DFT results

rhombohedral Sr₂GaSbO₆ in R3̄ / HSE06 / calculated min. direct gap: 3.39 eV / calculated band gap including spin-orbit coupling: 3.34 eV / density ρ: 6.32 g cm⁻³ / signed distance to the hull of all other phases (positive above): 13 meV/atom; vs measured: Sr2GaSbO6 (B-site ordered tetragonal double perovskite, I4/m): band gap 3.83 eV (powder, 300 K, diffuse reflectance); Sr2GaSbO6 (tetragonal, I4/m): density 6.22 g/cm³
rhombohedral ZnAlPS in R3m / HSE06, on the structure from r2SCAN, of the electrons alone, at long wavelengths / HSE06-calculated refractive-index anisotropy Δn: 0.004 / n_HSE06: 2.475
Co2Ge3O8 in Pmn21 / r2SCAN+U / bulk elastic modulus: 172 GPa
α-Hg / vdW-DF-cx / density ρ: 13.74 g cm⁻³ / density of states at the Fermi level: 0.307 per eV per atom; vs measured: density 14.193 g/cm³ (solid, solid at melting point)
orthorhombic Cs₂Te₃(111) slab in Cmc2₁ / r2SCAN+rVV10 / surface energy γ: 0.24 J/m²
defect chalcopyrite ZnGa2S4 in I-4 / an optimally tuned hybrid with spin-orbit coupling / calculated VBM–CBM gap: 4.00 eV
NaCaTiTaO6 in Pc / BSE on r2SCAN / O K-edge XLD: 0.83 Mb / BSE core-exciton binding energy of the first O K-edge peak: 0.9 eV
monoclinic AlGe₂Bi in Cc / r2SCAN+rVV10 / density ρ: 5.81 g cm⁻³ / signed distance to the hull of all other phases (positive above): 88 meV/atom / cohesive energy (E_coh): 3.52 eV per atom / density of states at the Fermi level: 0.01 per eV per atom
cubic MgSc₂O₄ in Fd3̄m / Boltzmann equation in r2SCAN / proportion of κL due to wave-like phonon tunnelling at 600 K (Boltzmann equation, r2SCAN): 8.11 % / r2SCAN Boltzmann-transport lattice thermal conductivity anisotropy (highest/lowest direction) at 600 K: 1.00 / worst-direction phonon thermal conductivity kph at 600 K (Boltzmann transport, r2SCAN): 10.25 W/mK / mean relative spectral width of the phonon modes at 600 K from Boltzmann transport theory at the r²SCAN level: 2.67 % / mean phonon thermal conductivity at 600 K calculated with the r2SCAN functional: 10.25 W/mK
cubic spinel ZnIn₂O₄, element: Zn / r2SCAN, harmonic / RMS displacement of Zn along one axis at 298 K (r2SCAN): 0.078 Å
wurtz-stannite Ag₂CdSiS₄(010) slab / r2SCAN+rVV10 / surface energy γ: 0.35 J/m²
LiNbO3-type ZnSnO₃ in R3c / r²SCAN / formation energy from the elements: -1.74 eV per atom
SrCaZn in P4/nmm / r²SCAN / formation energy from the elements: -0.14 eV per atom
MgMn2O4 in I41/amd / r²SCAN / bulk elastic modulus: 144 GPa; vs measured: MgMn2O4 (tetragonal spinel, I41/amd): bulk modulus 156 GPa (high-pressure synchrotron powder XRD)
monoclinic MgBe₂S₃ in Cc / HSE06 / calculated min. direct gap: 4.36 eV / density ρ: 2.29 g cm⁻³ / signed distance to the hull of all other phases (positive above): 64 meV/atom
orthorhombic RbCaF₃ in Pnma / r²SCAN / formation energy from the elements: -3.73 eV per atom
orthorhombic Fe₅Ir₇ in Cmmm / r²SCAN / bulk elastic modulus: 263 GPa
orthorhombic Ta₃Mo₅ in Immm / r2SCAN, for the best-conducting or the mean polarisation (remark: above a zero of ε1 at 2.03 eV that is too damped to count) / lowest plasmon energy (best-conducting or mean polarization): 11.33 eV
tetragonal AgAl₃As₂Te₂ in P4̄m2 / r2SCAN+rVV10 / volume per atom: 26.3 Å³ per atom
monoclinic Ti₃Ta₂C₄(312̄) slab in C2/m / r²SCAN / surface energy γ: 2.01 J/m²
zinc-blende GaP in F-43m / full matrix elements in PBEsol, on HSE06's bands / hole mobility μh (full matrix elements): 250 cm2/V·s
Zr5Sn3Si in P63/mcm / r2SCAN+rVV10 / net spin moment: 0.00 μB/atom
AgMg2GaTe4 in I-42m / r2SCAN+rVV10, for one domain at 0 K / magnitude of d33 along [001]: 0.0 pC/N
sillenite Bi₁₂SiO₂₀(301) slab / r²SCAN / surface energy γ: 0.58 J/m²
monoclinic ordered Ga₀.₇₅Al₀.₂₅N in Pm, temperature: 300 / Boltzmann equation in PET-MAD, on a structure that the potential relaxed and DFT didn't / mean phonon thermal conductivity κph at 300 K from the Peierls-Boltzmann equation with a learned interatomic potential: 126.95 W/mK / κL along the highest-κL direction (BTE, MLIP, 300 K): 150.02 W/mK / κL along the lowest-κ direction at 300 K (MLIP, BTE): 112.31 W/mK / ratio of κL along the most conductive direction to that along the least conductive at 300 K (Boltzmann transport, ML interatomic potential): 1.34 / mean lattice contribution to the thermal conductivity at 300 K with all elements monoisotopic (Boltzmann equation, machine-learnt potential): 137.12 W/mK / average phonon linewidth-to-frequency ratio at 300 K from the Boltzmann transport equation with a machine-learned interatomic potential: 0.30 %
orthorhombic InAl₂N₃ in Cmc2₁ / HSE06 / calculated VBM–CBM gap: 3.54 eV
trigonal Mo₂C(101̄1) slab in P3̄1m / r²SCAN / WF: 3.69 eV; vs measured: Mo2C (phase not stated): work function 4.74 eV
orthorhombic Sr₂SnBi₂ in Cmc2₁ / r2SCAN+rVV10 / bulk elastic modulus: 32 GPa
CsNa2AsO4 in I-42m / r2SCAN+rVV10 / G: 20 GPa / Young modulus: 54 GPa
hexagonal NaCaBi in P6̄2m / r²SCAN / net spin moment: 0.00 μB/atom
BiInO4 in Cmmm / r²SCAN / net spin moment: 0.00 μB/atom
Er5GeS5 in C2/m / r²SCAN / volume per atom: 23.0 Å³ per atom